Computed values

orthorhombic strontium chloride (Pnnm) by hybrid DFT (HSE06) → theoretical E_gap 6.76 eV; vs experiment: SrCl2 (Fm-3m): band gap 7.5 eV
marcasite-type osmium diphosphide by DFT (r2SCAN) → theoretical E_gap 0.92 eV; vs experiment: band gap 1.2 eV (powder, 300 K, optical reflectance)
trigonal Hg3SeTe2 (P-3m1) by DFT (r2SCAN) → theoretical E_gap 0.00 eV
LiGaS2 (Pmn21) by DFT (PBEsol) → theoretical E_gap 1.44 eV; vs experiment: LiGaS2 (Pna21): band gap 4.15 eV
Janus SnSSe (P3m1) by GW (G0W0@PBE) → theoretical E_gap 1.59 eV; vs experiment: SnSSe (alloy, P-3m1): band gap 1.59 eV (nanostructure, diffuse reflectance)
orthorhombic ZnCd2MgSe4 (Amm2), uniaxial strain ε = -3.6% along [100] by HSE06@PBE → theoretical E_gap 1.85 eV
AlGa3O6 (R3), on the lattice of Sc3AlO6 by DFT (r2SCAN) → theoretical E_gap 2.66 eV; vs experiment: Al0.5Ga1.5O3 (alloy, monoclinic beta, C2/m): band gap 5.15 eV (film, XPS energy loss onset)
β-antimony tetroxide, uniaxial strain ε = +1.5% along [100] by HSE06@PBE → theoretical E_gap 3.28 eV; vs experiment: unstrained SbO2 (phase not stated): optical gap 2.95 eV (UV spectroscopy)